Calculated properties

[PBE] Al₆P₂NAs₃ [P31m] (remark: without LO-TO splitting): highest phonon wavenumber at q = 0 (without LO–TO splitting) = 573 cm^-1
[rev-vdW-DF2] boron nitride (BN) [Fmm2], -0.75% biaxial strain in the (010) plane: cell volume per atom = 8.8 A^3/atom; vs experiment: unstrained BN (F-43m): volume 5.91 Å³/atom (diffraction)
[r2SCAN] Pb₃CdSn₂S₆ [Cmmm], +0.75% biaxial strain in the (100) plane: energy difference ΔE with respect to the unstrained lattice = 1.129 meV/atom, ⟨σ∥⟩ (tension positive) = 1.014 GPa
[PBE] TiFePtNi [Pmmm]: magnetic moment = 0.46 μB per atom
[optB88-vdW] WVC₂ [Pmm2], +3% biaxial strain in the (001) plane: D(E) averaged from about 0.2 eV below to about 0.2 eV above EF = 0.765 states/eV per atom, mean magnitude of the group velocity on the Fermi surface = 2.925 10⁵ m/s, energy difference ΔE with respect to the unstrained lattice = 36.47 meV/atom, ⟨σ∥⟩ (tension positive) = 18.49 GPa
[PBE] CuGa [P4/mmm]: min. optical phonon freq. at Γ (imag. as negative) = 109.3 cm^-1
[LDA] beta-antimony tritelluride: cell volume per atom = 31.1 A^3/atom; vs experiment: Sb2Te3 (R-3m): volume 31.24 Å³/atom (diffraction)
[LDA] cubic perovskite strontium stannate: cell volume per atom = 13.2 A^3/atom; vs experiment: SrSnO3 (Pnma): volume 13.13 Å³/atom (diffraction)
[optB86b-vdW] V₃CrO₈ [Cmmm], +1.5% biaxial strain in the (001) plane (remark: doubtful: it includes the strain energy of another functional's geometry): energy difference ΔE with respect to the unstrained lattice = 1.919 meV/atom
[HSE06@PBE] Hf₂GeSiO₈ [Cmm2], +3.6% shear strain between [001] and [100]: calculated lowest direct band-gap energy E_dir = 4.676 eV
[PBE] TiNiCuCd [P4mm]: D(E) averaged from about 0.2 eV below to about 0.2 eV above EF = 0.480 states/eV per atom, mean magnitude of the group velocity on the Fermi surface = 4.148 10⁵ m/s
[PET-OMAD-S (machine-learned potential)] B2 AuZn [Pm3̄m]: cell volume per atom = 15.3 A^3/atom; vs experiment: volume 16.23 Å³/atom (diffraction)
[vdW-DF-cx] rocksalt hafnium monoboride [Fm3̄m]: D(E) averaged from about 0.2 eV below to about 0.2 eV above EF = 0.540 states/eV per atom, mean magnitude of the group velocity on the Fermi surface = 6.896 10⁵ m/s
[GLLB-SC] BiAlO₃ [R3m], +1% biaxial strain in the (0001) plane (remark: doubtful): mh* (harmonic average over directions) = 1.589 m_0
[PBE] GaAl₂As₃ [I4̄m2], -1% biaxial strain in the (001) plane (remark: doubtful): static k value = 13.0
[RPBE] boron antimonide (BSb), 2D sheet (remark: without LO-TO splitting): highest phonon wavenumber at q = 0 (without LO–TO splitting) = 698 cm^-1
[MACE-MPA-0 (machine-learned potential)] BaPb₃ [Pm3̄m]: enthalpy of formation = -0.35 eV per atom; vs experiment: BaPb3 (R-3m): formation enthalpy -176 kJ/mol
[HSE06@PBE] MgZnBr₄ [Cmmm]: calculated lowest direct band-gap energy E_dir = 3.329 eV
[LAK] Ta₂MnFe [P4/mmm] (remark: doubtful: it includes the strain energy of another functional's geometry): enthalpy of formation = 0.11 eV per atom
[PBE] BaPbO₂S [P4/mmm], at 3 GPa (remark: doubtful): D(E) averaged from about 0.2 eV below to about 0.2 eV above EF = 0.244 states/eV per atom
[PBEsol] WMoO₆ [Cmm2], started as Cmm2 (form 1): min. optical phonon freq. at Γ (imag. as negative) = -38.76 cm^-1
[PBEsol] Rb₂HgBiF₆ [Fm3̄m]: cell volume per atom = 21.3 A^3/atom
[PBE] ZrTi₃O₈ [Cm]: cell volume per atom = 12.9 A^3/atom
[MACE-MPA-0 (machine-learned potential)] Ir₆PtNi [P6̄m2]: shear modulus (VRH average) = 119.1 GPa, Young's modulus (Voigt–Reuss–Hill average) = 318.4 GPa, elastic modulus C11 = 561.9 GPa, elastic modulus C12 = 251.6 GPa, elastic modulus C13 = 223.1 GPa, elastic modulus C33 = 440.2 GPa